Computed values

## Fe<sub>2</sub>LuSi<sub>2</sub> (I4/mmm, tetragonal)
DFT (PBEsol) results
heat of formation: -0.72 eV per atom

## H<sub>2</sub>S (hydrogen sulphide) (Fmm2, orthorhombic)
HSE06 hybrid DFT results
heat of formation: -0.16 eV per atom

## Ga<sub>2</sub>ScCl<sub>4</sub>F (P4/mmm, tetragonal)
r²SCAN+rVV10 results
heat of formation: -1.91 eV per atom

## BiTeI (bismuth telluride iodide) (P3m1, trigonal)
vdW-DF3-opt2 results
heat of formation: -0.35 eV per atom
experiment: formation enthalpy -82.58 kJ/mol (298 K, EMF data of Aliev and Babanly 2008)

## AsSBr (Ama2, orthorhombic)
HSE06+D3 results
heat of formation: -0.23 eV per atom

## YCaSi<sub>4</sub> (P6/mmm, hexagonal)
r2SCAN meta-GGA results
heat of formation: -0.44 eV per atom

## Zn<sub>3</sub>Li<sub>3</sub>Sb<sub>2</sub>As (Imm2, orthorhombic)
HSE06 hybrid DFT results
heat of formation: -0.50 eV per atom

## 1T-NiTe2 (P-3m1)
r²SCAN+rVV10 results
heat of formation: -0.24 eV per atom
experiment: formation enthalpy -21 kcal/mol (298 K)